Computed values

| compound | space group | case | expt. | functional | remark | result |
|---|---|---|---|---|---|---|
| Pt5Ni2Si2Ge2 | P3m1 | - | - | r2SCAN-L | - | electronic DOS in a window of about ±0.4 eV centered on the Fermi energy 0.374 states/eV per atom |
| Ti4CoCu8Al3 | P4/mmm | - | - | EAM (force field) | doubtful: it relaxed to a cell whose proportions differ from the given one's by over 8% | Hill-averaged shear modulus GH 29.37 GPa; Young's modulus (Voigt–Reuss–Hill average) 79.13 GPa; elastic constant C11 128.8 GPa; elastic constant C12 62.56 GPa; elastic constant C13 82.53 GPa; elastic constant C33 83.80 GPa |
| KHgPS4 | I-4 | - | - | DFT (r2SCAN) | - | E_form -0.57 eV atom⁻¹ |
| VNi | Pm-3m | - | - | PET-OMat-S (machine-learned potential) | without LO-TO splitting | highest-frequency Γ mode without LO–TO splitting 179 cm^-1 |
| Fe7Co3 | P3m1 | - | - | MACE-MPA-0 (machine-learned potential) | - | elastic constant C11 66.89 GPa; elastic constant C12 206.5 GPa; elastic constant C13 32.95 GPa; elastic constant C33 191.1 GPa; elastic constant C44 28.25 GPa |
| SnTiSe4 | C2/m | - | - | rev-vdW-DF2 | - | atomic volume 24.1 A^3/atom |
| scandium phosphate | P6222 | - | ScPO4 (I41/amd): volume 10.50 Å³/atom (diffraction) | MACE-MPA-0 (machine-learned potential) | - | atomic volume 18.0 A^3/atom |
| PdPtAu7 | P-31m | - | - | PET-OMat-S (machine-learned potential) | - | bulk modulus B 150 GPa |
| ordered Mo0.75W0.25O3 | Cm | (001) in-plane biaxial strain of +2% | - | rev-vdW-DF2 | doubtful | average electron effective mass 1.10 m₀ |
| ordered CaMg0.5Hg0.5Sb2 | I-4m2 | lattice fixed to that of Ca2MgHgAs4 | - | hybrid DFT (HSE06) | - | calculated energy gap 0.00 eV |
| PbAs2S4 | R-3m | - | - | rVV10 | - | average electron effective mass 0.22 m₀ |
| RbMgCrI6 | P312 | - | - | M08-HX | - | magnetic moment 0.33 μB per atom |
| CuSn3O4 | P4mm | -2% biaxial strain in the (001) plane | - | rev-vdW-DF2 | - | atomic volume 16.4 A^3/atom |
| C6H18Cr2N12 | R-3 | at 1 GPa | - | DFT (LDA) | doubtful | average electron effective mass 4.75 m₀ |
| LaIr2In2 | I4/mmm | - | - | SOGGA | - | atomic volume 21.4 A^3/atom |
| hexagonal diamond silicon | - | - | - | DFT (PBEsol) | - | median optical transition energy E_med 3.712 eV; total energy with respect to the P43212 structure -114.9 meV/atom |
| ordered Sb2S1.5Se1.5 | - | two-dimensional structure, biaxial strain ε∥ = +4% | - | DFT (r2SCAN) | - | average electron effective mass 0.19 m₀ |
| ZrTi2MoZn2 | Cmmm | -3% uniaxial strain along [001] | - | DFT (PBEsol) | - | electronic DOS in a window of about ±0.2 eV centered on the Fermi energy 0.854 states/eV per atom; strain energy 4.861 meV/atom; axial stress under uniaxial loading (tensile positive) -3.144 GPa |
| CrAl3 | I4/mmm | - | - | DFT (r2SCAN) | - | electronic DOS in a window of about ±0.4 eV centered on the Fermi energy 0.297 states/eV per atom; Hill-averaged shear modulus GH 90.00 GPa; Young's modulus (Voigt–Reuss–Hill average) 208.2 GPa; max. atomic spin moment ms 2.882 μB; isotropic Poisson ratio (VRH) 0.157; polycrystalline P-wave velocity 7.676 km s⁻¹ |
| K4BeAsP | R3m | - | - | DFT (PBEsol) | - | calculated energy gap 1.03 eV |
| NbV2Si | Ama2 | - | - | PET-MAD-S 1.6 (machine-learned potential) | - | Hill-averaged shear modulus GH 80.55 GPa; Young's modulus (Voigt–Reuss–Hill average) 209.2 GPa; isotropic Poisson ratio (VRH) 0.298; polycrystalline P-wave velocity 6.524 km s⁻¹; transverse acoustic velocity vT in polycrystalline form 3.497 km s⁻¹; elastic-constant Debye temperature TD 481.9 K |
| Rb4KNaBi2 | P-6m2 | - | - | PET-OMAD-S (machine-learned potential) | - | Hill-averaged shear modulus GH 6.67 GPa; Young's modulus (Voigt–Reuss–Hill average) 16.56 GPa; elastic constant C11 21.34 GPa; elastic constant C12 7.51 GPa; elastic constant C13 4.78 GPa; elastic constant C33 19.83 GPa |
| FeSeO4 | Cmcm | - | - | r2SCAN+rVV10 | not the ground state | atomic volume 11.3 A^3/atom |
| AuCuPS4 | I-4 | - | - | WC | - | electronic DOS in a window of about ±0.2 eV centered on the Fermi energy 0.539 states/eV per atom |